| compound | symmetry | functional | remark | formation enthalpy [eV per atom] | expt. |
|---|---|---|---|---|---|
| Fe3Rh3Si2Ge | P-6 | DFT (PBEsol) | - | -0.4 | - |
| MnP-type molybdenum monoarsenide | - | SevenNet-l3i5 (machine-learned potential) | - | -0.3 | - |
| Fe2TaVO8 | Amm2 | SCAN | doubtful: it includes the strain energy of another functional's geometry | -2.3 | - |
| MgCdZr2Ni4In2 | Amm2 | r2SCAN meta-GGA | - | -0.3 | - |
| TiNiSi | F-43m | DFT (PBE) | - | -0.8 | - |
| Cu3Sn | P63/mmc | r²SCAN+SOC | doubtful: it includes the strain energy of another functional's geometry | 0.0 | Cu3Sn (ε): formation enthalpy = -33 kJ/mol (298 K) |
| tetragonal zirconium(IV) oxide | - | RPBE | doubtful: it includes the strain energy of another functional's geometry | -3.3 | ZrO2 (baddeleyite, P21/c): formation enthalpy = -1097.5 kJ/mol (298.15 K) |
| Mg10Al3In | Cm | DFT (PBE) | - | 0.0 | - |
| InAl2BP4 | P3m1 | r2SCAN meta-GGA | - | -0.3 | - |
| Ga4Te3S | Cm | rVV10 | - | -0.4 | - |
| Hf3Sb2S3 | P-62m | DFT-LDA | doubtful: it includes the strain energy of another functional's geometry | -1.1 | - |
| Heusler FeCo2Ge | Fm-3m | SevenNet-0 (machine-learned potential) | - | -0.2 | formation enthalpy = -46.39 kJ/mol (powder, 298 K, high-temperature direct synthesis calorimetry) |